First-principles data

With PBEsol, we obtain for V5MnNi4 (P4/mmm) a lowest zone-center optical phonon frequency (negative if imaginary) of 60.67 cm^-1.
Calculations on Ti6CoZn (I4/mmm) with r²SCAN yield an electronic DOS in a window of about ±0.2 eV centered on the Fermi energy of 0.889 states/eV per atom, a spin polarization P close to the Fermi level of 5.67 % and a largest local spin magnetic moment μ_spin of 1.425 μ_B.
Calculations on CaNiGa6 (P4/mmm) with PBEsol (remark: without LO-TO splitting) yield a highest-frequency Γ mode without LO–TO splitting of 262 cm^-1.
Calculations on FeCoSi (Pnma) (+1.2% biaxial strain in the (010) plane) with HISS yield a computed VBM–CBM gap of 0.00 eV.
Calculations on Sn3Ge12Pb (P3m1) (+0.5% uniaxial strain along [11-20]) with optPBE-vdW (remark: doubtful: the cell's symmetry or starting geometry may have kept it from a lower structure) yield an energy difference ΔE with respect to the unstrained lattice of 0.001 meV/atom and a uniaxial stress (+ tensile, − compressive) of 0.154 GPa.
With MS-PBEl, we obtain for Ir6LiAl5 (Cmmm) (+0.5% uniaxial strain along [001]) an electronic DOS in a window of about ±0.4 eV centered on the Fermi energy of 0.205 states/eV per atom.
Calculations on NiPd3InBi (P3m1) with HSE06 yield a computed VBM–CBM gap of 0.00 eV.
With mBEEF, we obtain for HfZr2PtSe8 (P1) (remark: doubtful: it includes the strain energy of another functional's geometry) a formation energy of -1.11 eV atom⁻¹.
Calculations on Hf3Ti3CoSeS (P-6) (-0.8% biaxial strain in the (0001) plane) with PBEsol yield an electronic DOS in a window of about ±0.2 eV centered on the Fermi energy of 0.636 states/eV per atom, an energy difference ΔE with respect to the unstrained lattice of 1.461 meV/atom and a direction-averaged in-plane stress σ_ip (positive for tension) of -2.002 GPa.
Calculations on Ba3CaSn2O9 (P-3m1) (-3% biaxial strain in the (10-10) plane, other dimensions held) with r²SCAN yield an electronic DOS in a window of about ±0.4 eV centered on the Fermi energy of 0.811 states/eV per atom, an energy difference ΔE with respect to the unstrained lattice of 26.68 meV/atom and a direction-averaged in-plane stress σ_ip (positive for tension) of -9.562 GPa.
With r²SCAN, we obtain for scandium oxide (Sc2O3) (P6_3mc) (at 12 GPa) a computed VBM–CBM gap of 2.16 eV. Experiment gives Sc2O3 (Ia-3) at ambient pressure a band gap of 6.3 eV.
With PET-OMat-S (machine-learned potential), we obtain for Cd3Zn2Se3Te2 (Cm) a K_0 of 43 GPa.
Calculations on PtCo2CuRuAl5 (Cm) (+3% uniaxial strain along [010]) with EV93 yield an electronic DOS in a window of about ±0.2 eV centered on the Fermi energy of 0.635 states/eV per atom.
With r²SCAN, we obtain for Ti2NbAl (P4/mmm) (on the lattice of Ti2MoAl) a single-crystal elastic constant C13 of 111.0 GPa, a single-crystal elastic constant C33 of 227.2 GPa, a single-crystal elastic constant C44 of 78.17 GPa, a ν_H of 0.326, a polycrystalline longitudinal sound velocity of 6.463 km/s and a speed of sound (shear waves, polycrystal) of 3.287 km/s.
With SevenNet-l3i5 (machine-learned potential), we obtain for Fe2Al3Sn (Fd-3m) a K_0 of 104 GPa.
With PET-OMat-S (machine-learned potential), we obtain for Ni2CuZn (Fm-3m) a cell volume per atom of 11.6 Å³ per atom.